crystal, symmetry, system, lab value, theory, cell volume per atom [A^3/atom]
GaCr2TiN2, P63/mmc, -, -, r²SCAN, 11.1
Sc3CrN, P-1, -, -, PBEsol, 16.5
YIn2N3, Cmc21, -, -, r2SCAN+rVV10, 16.2
Ti8C2N3, C2/m, -, -, r²SCAN, 11.8
SbI2F, P-1, -, -, r2SCAN+rVV10, 34.6
Li3NbO3, Pm, -, -, r²SCAN, 8.8
Sc2W4C3, C2/m, without spin polarization, -, r²SCAN, 13.3
Be37Si5P26, C222, -, -, r²SCAN, 13.7
CoTe2, R-3m, -, CoTe2 (Pnnm): volume 21.60 Å³/atom (diffraction), r2SCAN+rVV10, 24.9
Sn3GeTe4, R-3m, -, -, r2SCAN+rVV10, 31.2
OsSbO4, P21/m, -, -, r²SCAN, 13.0
CuMgGe3N5, P21, -, -, r²SCAN, 11.4